First-principles data

* LiBi5V4O18 [Cm]: PBE+U volume per atom 13.1 Å3/atom
* ZrGeO4 [P4/nbm]: DFT (PBE) volume per atom 10.6 Å3/atom [experiment: ZrGeO4 (I41/a): volume = 10.41 Å³/atom (diffraction)]
* RuB2 [Pmmn]: SCAN electronic DOS in a window of about ±0.2 eV centered on the Fermi energy 0.196 states/eV per atom
* R-Nb2O5: DFT (PBEsol) volume per atom 13.8 Å3/atom [experiment: volume = 14.64 Å³/atom (diffraction)]
* cubic RbMnF3: DFT (PBE) maximum spin magnetic moment on a single atom 4.530 μ_B
* Ga5InAs6 [P3m1]: DFT (PBEsol) bulk modulus K 66 GPa
* SnGe [R3m]: DFT (PBEsol) volume per atom 28.8 Å3/atom
* NiAs-type MoN [P63/mmc], +2.25% axial strain in the [0001] direction: DFT-LDA volume per atom 9.8 Å3/atom [experiment: unstrained MoN (P63mc): volume = 10.01 Å³/atom (diffraction)]
* TaNbP2 [Pmm2]: PW91 (remark: doubtful) Fermi-surface average of vF 3.295 10⁵ m/s
* BiScSeTe2, sheet: HSE06 hybrid DFT theoretical direct gap Eg,dir 1.431 eV
* Ba2ScNbO6 [P4/mmm]: DFT (PBEsol) elastic stiffness constant C33 269.6 GPa, elastic stiffness constant C44 87.23 GPa
* AlTaO4 [C2/m]: DFT (PBEsol) hole effective mass (harmonic mean over directions) 2.721 m_0
* CsInClBr [P4mm]: DFT (PBEsol) mass density 4.755 g/cm³, average distance from each atom to its closest neighbor 3.387 Å, length of lattice vector a 3.982 Å, c 7.998 Å, average Cs-site bond length (14 nearest neighbors) 3.730 Å
* Ge3SiC2 [P3m1], at a pressure of 1 GPa: DFT-LDA electronic DOS in a window of about ±0.2 eV centered on the Fermi energy 0.298 states/eV per atom
* Zr3S4Se2, sheet: DFT (PBEsol) length of lattice vector a 3.664 Å, b lattice parameter 19.01 Å, average distance from each atom to its closest neighbor 2.565 Å, geometric thickness (center to center of the outermost atoms) 3.281 Å
* Pt: optB88-vdW elastic stiffness constant C44 57.56 GPa [experiment: C44 = 76 GPa (fcc)]
* AuCu3-type YSn3 [Pm-3m], -3.6% uniaxial strain along [111]: DFT-LDA Fermi-surface average of vF 6.858 10⁵ m/s
* MnPt2Co9 [P-3m1]: DFT (PBEsol) magnetic moment 1.45 μB per atom
* WPtSi [Pnma]: PET-OMAD-S (machine-learned potential) ΔEf -0.33 eV/atom
* cubic HfO2, at a pressure of 6 GPa: r2SCAN meta-GGA static k value 30.7 [experiment: HfO2 (Fm-3m) at ambient pressure: static permittivity = 22 (single crystal, 298 K, stabilized with 15% yttria)]
* TaNbC2 [P-6], -1.5% isotropic strain within the (0001) plane: DFT-LDA electronic DOS in a window of about ±0.4 eV centered on the Fermi energy 0.523 states/eV per atom, E_strained − E_unstrained 7.574 meV per atom, mean biaxial stress (tension positive) -5.444 GPa
* CaMgB8 [Pmn21], -1.5% isotropic strain within the (001) plane: DFT (PBE) (remark: doubtful: the gap is so narrow that the bands may be crossed or inverted) theoretical band-gap energy 0.10 eV
* TiNbAl6 [Cmmm]: DFT (PBE) ΔEf -0.41 eV/atom
* matlockite PbFCl: vdW-DF2 (remark: without LO-TO splitting) highest Γ-point phonon frequency 274 cm⁻¹
* Ga5PAs4 [Cm]: DFT (PBEsol) volume per atom 22.1 Å3/atom
* α-GeTe [R3m], -2% isotropic strain within the (0001) plane: PET-OMat-S (machine-learned potential) volume per atom 28.0 Å3/atom [experiment: unstrained GeTe (Fm-3m): volume = 26.81 Å³/atom (diffraction)]
* zinc-blende GaP [F-43m]: SevenNet-0 (machine-learned potential) isotropic shear modulus μ (Hill approximation) 27.47 GPa, E_Hill 73.02 GPa, elastic stiffness constant C11 100.2 GPa, elastic stiffness constant C12 56.59 GPa, elastic stiffness constant C44 32.07 GPa, ν_VRH 0.329 [experiment: shear modulus = 56.5 GPa, Young's modulus = 139 GPa (polycrystal, 298 K), C11 = 140.5 GPa (cubic), C12 = 62.5 GPa (cubic, single crystal), C44 = 71.6 GPa (zincblende), Poisson's ratio = 0.31 (single crystal)]
* VNiSi [F-43m], biaxially strained by +4.5% in the (111) plane, cell otherwise fixed: DFT (PBEsol) average distance from each atom to its closest neighbor 2.373 Å, d_min(V–first shell) 2.374 Å, longest V bond length in the first coordination shell 2.432 Å
* LiGaS2 [P3m1]: mBJ theoretical direct gap Eg,dir 1.933 eV [experiment: LiGaS2 (orthorhombic Pna21): band gap = 4.15 eV (single crystal, optical absorption)]
* Th3Ge2 [P4/mbm]: DFT (PBEsol) volume per atom 25.5 Å3/atom [experiment: volume = 26.51 Å³/atom (diffraction)]
* ScAg2 [I4/mmm]: r2SCAN meta-GGA volume per atom 18.6 Å3/atom
* Nb2N3 [P-3m1]: DFT (PBEsol) lowest optical-branch frequency at the BZ center (negative for an imaginary mode) 149.7 cm⁻¹